Calculated properties

Cd4SnS3Se2 in Imm2; PET-OMAD-S (machine-learned potential); volume per atom: 21.4 Å3/atom
silicon monophosphide in R-3m; BEEF-vdW; volume per atom: 21.7 Å3/atom [expt.: SiP (Cmc21): volume = 20.64 Å³/atom (293 K, diffraction)]
ordered Al0.5Ga0.5Sb in P3m1, (3+3) SL; DFT-r2SCAN; volume per atom: 29.1 Å3/atom
intermetallic Nb2MoRh in Fm-3m; DFT-r2SCAN; volume per atom: 16.3 Å3/atom
copper hafnium telluride (Cu4HfTe4) in I-42m; B3PW91; volume per atom: 25.3 Å3/atom
Ba3Zn3SbAs2H3 in R3; HSEsol; volume per atom: 20.9 Å3/atom
In5NAs3Sb in R3m, at p = 0.5 GPa; DFT-PBEsol; volume per atom: 26.4 Å3/atom
intermetallic Sc3Hf2AlRh6 in Immm, under biaxial strain of -3.6% in the (010) plane; MACE-MPA-0 (machine-learned potential); volume per atom: 16.1 Å3/atom
intermetallic Ca2PdIn in P4/mmm; r²SCAN-L; volume per atom: 25.0 Å3/atom
ordered Mg0.4Cd0.6O in I4/mmm; MACE-MPA-0 (machine-learned potential); volume per atom: 12.3 Å3/atom
ordered W0.5Mo0.5S2 in R3m; rVV10; volume per atom: 18.5 Å3/atom
intermetallic FeRh3Al2 in P4/mmm; DFT (LDA); volume per atom: 12.8 Å3/atom
sodium aluminum gallium selenide (Na2AlGaSe4) in I-42m; r²SCAN+SOC; volume per atom: 23.1 Å3/atom
intermetallic CaAg4Au in R3m; PET-OMAD-S (machine-learned potential); volume per atom: 19.1 Å3/atom
ordered BaAs0.25P2.75 in P1; DFT-PBEsol; volume per atom: 24.5 Å3/atom
barium strontium zirconium oxide (BaSrZr2O6) in I-42m; DFT-PBEsol; volume per atom: 14.1 Å3/atom
MgCdHg2Te4 in P3m1; r²SCAN-L; volume per atom: 35.4 Å3/atom
dinickel boride in I4/mcm, under biaxial strain of +1% in the (001) plane; DFT-HSE06; volume per atom: 8.6 Å3/atom [expt.: unstrained Ni2B (I4/mcm): volume = 8.82 Å³/atom (diffraction)]
CaScZn4 in Pmmm, +1% biaxial strain in the (001) plane; vdW-DF2; volume per atom: 20.9 Å3/atom
ZrAg2Au in I4/mmm; DFT-PBEsol; volume per atom: 17.7 Å3/atom
yttrium nickel mercury germanide (YNiHgGe2) in I-4m2, under biaxial strain of +1.5% in the (001) plane; r²SCAN-L; volume per atom: 19.1 Å3/atom
Rb2Na4Ag2SO3 in Pm; DFT (LDA); volume per atom: 19.8 Å3/atom
potassium lithium palladium chloride (KLiPdCl6) in P312, under biaxial strain of -0.8% in the (11-20) plane; mBEEF; volume per atom: 26.5 Å3/atom
titanium carbide (Ti6C) in Cmmm; PBEsol+U; volume per atom: 15.9 Å3/atom